[r2SCAN+D4] C2H8N4O3 in P2_1/c, #14, at 1 GPa: calculated band gap E_g = 5.80 eV
[PET-MAD-S 1.6 (machine-learned potential)] KHgH3 in Pm-3m, #221: enthalpy of formation = 0.03 eV atom⁻¹
[DFT-r2SCAN] CuPdSn6 in R-3, #148: average volume per atom = 23.9 Å³ per atom
[v2-sregTM] CeSi2 in I41/amd, on the lattice of PuSi2: N(E) within ~0.2 eV of E_F = 1.373 states/eV per atom
[SevenNet-0 (machine-learned potential)] magnesium metagermanate (MgGeO3) in R-3, #148, R-3 order with 62% unlike pairs: average volume per atom = 10.3 Å³ per atom [experiment: MgGeO3 (C2/c): volume 10.88 Å³/atom (293 K, diffraction)]
[DFT-r2SCAN] Ba2CoCuN in P4/mmm, #123: single-crystal elastic constant C33 = 243.4 GPa, single-crystal elastic constant C44 = 17.05 GPa, isotropic Poisson ratio (VRH) = 0.288, polycrystalline longitudinal sound velocity = 4.126 km/s, S-wave velocity of the polycrystalline material = 2.251 km/s, θ_D from elastic constants = 263.2 K
[BEEF-vdW] VSn2 in P6_422, #181: average volume per atom = 20.2 Å³ per atom [experiment: VSn2 (Fddd): volume 20.24 Å³/atom (diffraction)]
[DFT-HSE06] Nb2Co3Mo in R-3m, #166: N(E) within ~0.2 eV of E_F = 0.536 states/eV per atom
[DFT (LDA)] sulfurous anhydride (SO2) in Aea2, #41, -0.8% uniaxial strain along [100]: calculated lowest direct bandgap = 3.444 eV
[DFT-HSE06] TiMoTaO6 in P-31c, #163, +1.5% uniaxial strain along [11-20]: net magnetization = 0.33 Bohr magnetons per atom
[GW (G₀W₀@r2SCAN)] Se2I in C2/m, #12: calculated band gap E_g = 0.97 eV
[DFT-r2SCAN] ZrRuMnAl in F-43m, #216, -1.6% uniaxial strain along [001]: N(E) within ~0.2 eV of E_F = 0.819 states/eV per atom, mean Fermi velocity ⟨v_F⟩ = 2.706 10⁵ m/s, spin polarisation near the Fermi level = -36.13 %, largest atomic spin magnetic moment = 3.328 μB
[r2SCAN+D3(BJ)-ATM] ScTa2In4 in I4/mmm, #139: enthalpy of formation = -0.10 eV atom⁻¹
[WC] infinite-layer LaNiO2: net magnetization = 0.03 Bohr magnetons per atom
[SOGGA] Ni2InBi3 in Amm2, #38, on the lattice of Ag2InBi3: N(E) within ~0.2 eV of E_F = 0.798 states/eV per atom
[DFT-HSE06] Mg2GeTe4 in I-42m, #121: enthalpy of formation = -0.59 eV atom⁻¹